DFT results

[evGW0@r2SCAN] Be2AsN3 (Cmc2_1, #36): calculated electronic band gap = 5.55 eV
[HSE] wurtzite GaP, under biaxial strain of +1% in the (11-20) plane: calculated electronic band gap = 2.11 eV [observed: GaP (P63mc): band gap = 2.19 eV (nanostructure, film, 10 K, photoluminescence excitation)]
[r2SCAN+rVV10] Zn2Ba4Sb3P (Cm, #8): calculated electronic band gap = 0.67 eV
[GW (G₀W₀@HSE06)] Mg6SO3Se2 (P1, #1), at 6 GPa: calculated electronic band gap = 4.99 eV
[r²SCAN] GeSi13 (R3m, #160): calculated electronic band gap = 0.73 eV
[PBE0] ordered MgS0.5Se0.5 (I-42d, #122), under biaxial strain of -1% in the (001) plane: calculated electronic band gap = 4.70 eV
[HSE] Heusler AlRu2Nb, under biaxial strain of +0.5% in the (001) plane (remark: doubtful): calculated electronic band gap = 0.27 eV
[rev-vdW-DF2] Zn2Pt2IrNiTa2 (C222, #21), under biaxial strain of +1.6% in the (001) plane: calculated electronic band gap = 0.00 eV
[DFT-LDA] PbSnMg2S2Se2 (Cm, #8): calculated electronic band gap = 0.94 eV
[LDA+SOC] Sn2GeSe3 (P3m1), +1.6% biaxial strain in the (11-20) plane: calculated electronic band gap = 0.00 eV
[v2-sregTM] Pt5NiCr2 (I4/mmm, #139): calculated electronic band gap = 0.00 eV
[MS-B86bl] Al3NiW2 (R-3m, #166), constrained to the Ta2NiAl3 lattice: calculated electronic band gap = 0.00 eV
[r2SCANh] TaAu3Se2Te2 (Cmm2, #35): calculated electronic band gap = 1.47 eV
[HSE] LiZnN (F-43m): calculated electronic band gap = 1.91 eV [observed: band gap = 1.98 eV (photoacoustic spectroscopy)]
[HSE] Bi2ZrCa (R-3m, #166), under uniaxial strain of +2.4% in the [1-100] direction, other dimensions fixed: calculated electronic band gap = 0.00 eV
[DD-PBE0] HgSrKSb (F-43m, #216): calculated electronic band gap = 1.18 eV